1. Ba2 O1 S1 in Cc, #9: TM (remark: doubtful: it includes the strain energy of another functional's geometry) E_form -2.30 eV/atom
2. Ge1 Sb1 Te3 in R3m, #160, +1.5% biaxial strain in the (0001) plane: rev-vdW-DF2 average volume per atom 30.4 Å³/atom
3. WRh3 in I4/mmm: HSEsol computed bandgap energy 0.00 eV
4. C10H8BCl2N2 in P-1, #2: rVV10 Voigt–Reuss–Hill shear modulus 5.68 GPa, isotropic Young's modulus in the Voigt–Reuss–Hill (VRH) scheme 15.08 GPa, Poisson's ratio (Voigt–Reuss–Hill average) 0.327
5. Cd2Zn2SSe3 in R3m: Stillinger-Weber (force field) bulk modulus 65 GPa
6. Al3 As3 Ga4 Sb4 in Imm2, #44: PBEsol bulk modulus 59 GPa
7. Mg1 Pb3 S4 in C2/m, #12, +2% biaxial strain in the (001) plane: HSE06 computed direct gap Eg,dir 1.883 eV, direction-averaged hole mass mh (harmonic mean) 0.263 m_0, strain energy per atom 5.698 meV/atom, average in-plane normal stress (+ tensile, − compressive) 1.858 GPa
8. Mo3Al4 in I4/mmm: r²SCAN unit cell dimension a 3.205 Å, cell length c 20.71 Å, density 6.181 g/cm3, mean distance to the closest neighbouring atom 2.684 Å
9. Rb2HfCl4Br2 in C2/m, on the lattice of Cs2HfCl4Br2: PBEsol computed bandgap energy 3.68 eV
10. ordered W0.5Mo0.5S2 in Pmma, #51: HSE06+D3 computed bandgap energy 1.54 eV [measured: W0.5Mo0.5S2 (alloy, P63/mmc): band gap 1.4 eV (photoluminescence at ambient conditions)]
11. Al4 Cd1 Co1 O8 in F-43m, #216: HLE17 net magnetization 0.21 Bohr magnetons per atom
12. CaSrO4 in C2/m, at 12 GPa: rSCAN computed direct gap Eg,dir 3.330 eV
13. ordered Sn0.125Si0.875 in I-42m, #121, on the lattice of GeSi7: CHGNet 0.3.0 (machine-learned potential) softest optical mode frequency at q = 0 (negative if unstable) 78.94 cm^-1
14. CdY in Pm-3m, on the lattice of ZnY: PBEsol mean distance to the closest neighbouring atom 3.047 Å, average Cd-site bond length (8 nearest neighbors) 3.047 Å
15. K4 Nb1 O12 Ta3 in Im-3m, #229, -2% biaxial strain in the (111) plane: LDA computed bandgap energy 1.84 eV
16. MnPd4Pt in C2/m, +2% biaxial strain in the (001) plane: HSE06 computed bandgap energy 0.00 eV